DFT results

ordered Ga<sub>0.5</sub>Al<sub>0.5</sub>N (space group P3m1), neutral Al-on-Ga antisite defect (Al<sub>Ga</sub>), 36-atom host supercell, chemical potentials taken from the elemental phases; DFT (PBEsol); ΔE<sub>f</sub>: -1.81 eV
Ti<sub>8</sub>C<sub>5</sub> (titanium carbide) (space group R-3m), neutral C vacancy (V<sub>C</sub>) (site 2 of 3), supercell of 26 atoms; DFT (r2SCAN); average DOS within approximately ±0.4 eV of the Fermi level: 0.480 states/eV per atom
Ru-Pt compound Ru<sub>2</sub>Pt (space group Immm), (001)-oriented surface, film thickness 16.5 Å; MACE-MPA-0 (machine-learned potential); surface energy γ: 3.15 J m⁻²
PbTiSe3 (space group R3m); rev-vdW-DF2; cell parameter a: 3.743 Å; unit-cell parameter c: 30.78 Å
LaFeO<sub>3</sub> (lanthanum iron oxide) (space group R-3c); MACE-MPA-0 (machine-learned potential); V/N: 12.5 Å^3/atom; vs measured: LaFeO3 (Pnma): volume 12.11 Å³/atom (diffraction)
B2 CoFe(110) slab, film thickness 9.9 Å; DFT (PBE); net spin moment: 2.25 μB per atom
B1 InN(001) slab, film thickness 14.0 Å; DFT (PBE); average DOS within approximately ±0.2 eV of the Fermi level: 0.047 states/eV per atom
TaWN2 (space group P3m1), (11-20) surface, 4.5 Å film; DFT (PBEsol); avg. NN distance r<sub>NN</sub>: 1.994 Å; film thickness measured between the outermost atomic centers: 3.325 Å; shortest interatomic distance: 1.936 Å
ZrSn<sub>2</sub>S<sub>4</sub>Se<sub>2</sub> (space group P3m1), substitutional Hf on the Zr site (Hf<sub>Zr</sub>), 1 of 4 replaced; PBE+D3(BJ); cell parameter a: 3.703 Å; unit-cell parameter c: 17.61 Å; average bond length at the dopant site (6 nearest neighbors): 2.607 Å; relative change in volume per atom: -0.030 %
Ru-Ni-Al compound RuNiAl<sub>2</sub> (space group P4/mmm), (110)-oriented surface, film thickness 10.5 Å; DFT (PBE); average DOS within approximately ±0.2 eV of the Fermi level: 0.557 states/eV per atom
hexagonal MoTe<sub>2</sub>, two-dimensional crystal, 4 monolayers; vdW-DF-cx; E<sub>vac</sub> − E<sub>VBM</sub>: 4.75 eV; vs measured: MoTe2 (P63/mmc): ionisation energy 4.9 eV ((0001) face, photoemission)
ordered Mg<sub>0.5</sub>Zn<sub>0.5</sub>O(11-20) slab (space group P3m1), film thickness 9.8 Å; PBE0@PBE; E<sub>vac</sub> − E<sub>VBM</sub>: 7.62 eV
beta-Ge<sub>3</sub>N<sub>4</sub>(0001) slab, film thickness 4.6 Å; DFT (PBEsol); electron affinity: 5.67 eV
β-GaAlO3 (space group C2/m); DFT (PBE); formation energy per atom: -2.43 eV per atom
LiPO<sub>2</sub>H<sub>2</sub> (space group C2/m), two-dimensional crystal, 2 monolayers; PBE+D3(BJ); cleavage energy: 0.23 J m⁻²
Pd-Au-Cu-Sn compound Pd<sub>2</sub>AuCu<sub>3</sub>Sn<sub>6</sub> (space group R3); PET-MAD-S 1.6 (machine-learned potential); formation energy per atom: -0.18 eV per atom
InGaAlBSb<sub>4</sub>(010) slab (space group Cm), film thickness 6.4 Å; DFT-LDA; E<sub>vac</sub> − E<sub>VBM</sub>: 4.98 eV
ferruccite (NaBF<sub>4</sub>), (001)-oriented surface, film thickness 10.4 Å; HSE06@PBE; E<sub>vac</sub> − E<sub>VBM</sub>: 11.10 eV
MgCd<sub>2</sub>Zn<sub>3</sub>O<sub>6</sub> (magnesium cadmium zinc oxide) (space group Cm), neutral O vacancy (V<sub>O</sub>) (site 1 of 6), supercell of 36 atoms; DFT (r2SCAN); average outward displacement of the defect's nearest neighbors: -0.156 Å; largest host-atom relaxation distance: 0.333 Å
Hf<sub>3</sub>Zr<sub>2</sub>C<sub>2</sub>N<sub>3</sub> (space group Cm), neutral C vacancy (V<sub>C</sub>) (next to 5 Hf and 1 Zr), supercell of 30 atoms; DFT (PBE); average outward displacement of the defect's nearest neighbors: 0.085 Å; largest host-atom relaxation distance: 0.095 Å
Sb<sub>2</sub>S<sub>3</sub> (space group C2/m); HSE06@PBE; calculated E<sub>g</sub>^dir: 1.579 eV; vs measured: Sb2S3 (Pnma): smallest direct gap 1.72 eV (single crystal, optical absorption)
TiNiSi<sub>2</sub> (titanium nickel silicide), (100)-cut slab, ~8 Å thick, indexed on the ordered crystal's axes; DFT (PBEsol); cell parameter a: 4.939 Å; lattice constant b: 5.432 Å; avg. NN distance r<sub>NN</sub>: 2.378 Å; thickness between the outermost atoms: 5.944 Å
GaAl<sub>2</sub>N<sub>3</sub> (gallium aluminum nitride) (space group P3m1), (11-20)-oriented surface, film thickness 4.7 Å; DFT (PBEsol); calculated E<sub>g</sub>^dir: 1.586 eV; vs measured: GaAl2N3 (alloy, P63mc): band gap 4.87 eV (film, optical transmittance and reflectance)
YNbO4 (space group P2/c); MACE-MPA-0 (machine-learned potential); V/N: 12.7 Å^3/atom; vs measured: YNbO4 (C2/c): volume 12.22 Å³/atom (diffraction)